With r2SCAN, we obtain for CsInF4 [P4/mmm] (remark: without LO-TO splitting) an ω_max(Γ) of 530 cm^-1.
Calculations on barium disulfide [C2/c] with HSE06 (remark: without LO-TO splitting) yield an ω_max(Γ) of 491 cm^-1. Experimentally, BaS2 (C2/c) has a highest zone-centre phonon of 474 cm⁻¹ (nanostructure, Raman).
With r2SCAN+rVV10, we obtain for RbNaSnF6 [Pbcn] (remark: without LO-TO splitting) an ω_max(Γ) of 601 cm^-1.
Calculations on LiLuTi2O6 [R3] with HSE06 (remark: without LO-TO splitting) yield an ω_max(Γ) of 735 cm^-1.
Calculations on Y2TeF4 [R-3m] with r2SCAN (remark: without LO-TO splitting) yield an ω_max(Γ) of 396 cm^-1.
Calculations on LiTi2N3 [Immm] with r2SCAN (remark: without LO-TO splitting) yield an ω_max(Γ) of 691 cm^-1.
Calculations on LiBO2 [I-42d] with r2SCAN (remark: without LO-TO splitting) yield an ω_max(Γ) of 967 cm^-1.
With r2SCAN+rVV10, we obtain for Mg9Se8Br2 [R-3m] (remark: without LO-TO splitting) an ω_max(Γ) of 337 cm^-1.
With r2SCAN, we obtain for PbDy2Si2S8 [C2/c] (remark: without LO-TO splitting) an ω_max(Γ) of 555 cm^-1.
With r2SCAN, we obtain for RbVMoO6 [P1] (remark: without LO-TO splitting) an ω_max(Γ) of 962 cm^-1.
With r2SCAN+rVV10, we obtain for NaPt2Se3 [R-3m] (remark: without LO-TO splitting) an ω_max(Γ) of 228 cm^-1.
With r2SCAN+rVV10, we obtain for cadmium telluride [P6_422] (remark: without LO-TO splitting) an ω_max(Γ) of 167 cm^-1. In the lab, CdTe (F-43m) shows a highest zone-centre phonon of 141 cm⁻¹ (Raman scattering).
With r2SCAN+rVV10, we obtain for TaO2I [Imm2] (remark: without LO-TO splitting) an ω_max(Γ) of 737 cm^-1.
With r2SCAN+rVV10, we obtain for Ca2CuAlC2 [Ibam] (remark: without LO-TO splitting) an ω_max(Γ) of 524 cm^-1.
Calculations on BeAs2O6 [P-31m] with r2SCAN (remark: without LO-TO splitting) yield an ω_max(Γ) of 727 cm^-1.
Calculations on La5Sc3O12 [P-1] with r2SCAN (remark: without LO-TO splitting) yield an ω_max(Γ) of 641 cm^-1.
With r2SCAN+rVV10, we obtain for K4Li3Be3(BF4)F12 [P-43n] (remark: without LO-TO splitting) an ω_max(Γ) of 1081 cm^-1.
Calculations on cubic distrontium silicide with HSE06 (remark: without LO-TO splitting) yield an ω_max(Γ) of 184 cm^-1.
With r2SCAN, we obtain for FePTe [P2_1/c] (remark: without LO-TO splitting) an ω_max(Γ) of 424 cm^-1.
Calculations on LiAlS2 [Pna21] with r2SCAN (remark: without LO-TO splitting) yield an ω_max(Γ) of 474 cm^-1.
With r2SCAN+rVV10, we obtain for Ac2CdSe4 [Fd-3m] (remark: without LO-TO splitting) an ω_max(Γ) of 183 cm^-1.
Calculations on NaBaBN2 [P4/nmm] with r2SCAN (remark: without LO-TO splitting) yield an ω_max(Γ) of 1791 cm^-1.
With r2SCAN, we obtain for Cs2Li2ZrTe4 [C2/m] (remark: without LO-TO splitting) an ω_max(Γ) of 354 cm^-1.
Calculations on ZrTi2O6 [Imma] with r2SCAN (remark: without LO-TO splitting) yield an ω_max(Γ) of 807 cm^-1.